First-principles data

compound  space group  system  experiment  functional  remark  V/N [A^3/atom]
W2Mo2Se7Te  Cm  -  -  r²SCAN+rVV10  -  21.3
1T-platinum(IV) selenide  P3̄m1  -  volume = 20.18 Å³/atom (diffraction)  r²SCAN+rVV10  doubtful: it relaxed to a cell whose proportions differ from the given one's by over 8%  21.3
Ta₃Nb₄Ru₇  P4mm  +1.5% biaxial strain in the (001) plane  -  PBE  -  16.2
ordered Ge₀.₁Si₀.₉  I4̄  -2.4% biaxial strain in the (001) plane  -  PBEsol  -  19.7
ordered Sn₀.₅Ge₀.₅Si₂N₄  Pm  -  -  GFN1-xTB (tight binding)  -  11.7
TaWRu₃Co₃  P4mm  -1.5% biaxial strain in the (001) plane  -  r2SCAN  -  12.8
ordered Sn₀.₅Si₀.₅O₂  Cmmm  +1% biaxial strain in the (001) plane  -  SevenNet-0 (machine-learned potential)  -  10.4
ZnCdSnO₃  P4mm  -  -  r²SCAN+D3(BJ)  -  15.6
tetragonal germanium oxide  -  at 5 GPa  GeO2 (P42/mnm) at ambient pressure: volume = 9.21 Å³/atom (diffraction)  PBEsol  -  9.2
YFe₄As₂  P4₂/mnm  -  -  PBE  -  14.4
Cs2SnF6  Fm-3m  -  -  PBEsol  -  21.2
CuZr  R3̄m  -  -  PET-OMat-S (machine-learned potential)  -  18.2
ordered In₀.₅Ga₀.₅N  Cm  -1.5% uniaxial strain along [001]  -  GFN1-xTB (tight binding)  -  14.8
Sn3CdO4  C2/m  -  -  rev-vdW-DF2  -  16.5
ordered W₀.₆₂₅Mo₀.₃₇₅  P2  -  -  r2SCAN  -  15.9
ordered Si₀.₅Ge₀.₅  P6₃/mmc  -  -  RPBE  -  19.1
K₂AgFeF₆  Fm3̄m  -  -  SevenNet-0 (machine-learned potential)  not the ground state  16.6
Al2PSb  P4/mmm  -  -  WC  -  20.2
ordered Ge₀.₅Si₂.₅N₄  I4̄  +1.5% biaxial strain in the (100) plane  -  PET-MAD-S 1.6 (machine-learned potential)  -  10.0
Zn₂SnS₂Se  Imm2  -  -  PBEsol  -  19.2
Pt₃Al₇  Im3̄m  -2% biaxial strain in the (110) plane  -  MEAM (force field)  doubtful: the cells may differ in a second way, such as a distortion that only some of them made, so their differences needn't come from the stated change  17.8
monoclinic Li2ZrO3  C2/c  -0.5% biaxial strain in the (001) plane  -  MACE-MPA-0 (machine-learned potential)  -  10.4
InGaAlN₃  Imm2  -  -  PBE  -  10.5
ordered Mo₀.₅W₀.₅O₃  P4mm  -1.5% uniaxial strain along [100]  -  PBEsol  -  13.9
RhAl (rhodium aluminide)  P6̄m2  -  -  r2SCAN  -  14.0
marcasite iron disulphide  Pnnm  -  volume = 13.61 Å³/atom (diffraction)  LDA  -  12.7
ScLuAl₂S₆  P2₁/c  -  -  PBEsol  -  19.6
AuVCGe  R3m  -  -  PET-OMat-S (machine-learned potential)  -  17.1
smithsonite (zinc(II) carbonate)  R3̄c  -  volume = 9.39 Å³/atom (diffraction)  CHGNet 0.3.0 (machine-learned potential)  -  9.8
CoNi₃Si₈  C2/m  +0.5% uniaxial strain along [010]  -  PBEsol  -  12.8
ordered Ba₀.₈Sr₀.₂ZrO₃  Cmmm  -  -  rigid-ion Morse (force field)  -  14.7
AgCuCl2  P3m1  +1.2% biaxial strain in the (0001) plane  -  MACE-MPA-0+D3(BJ) (machine-learned potential)  -  22.2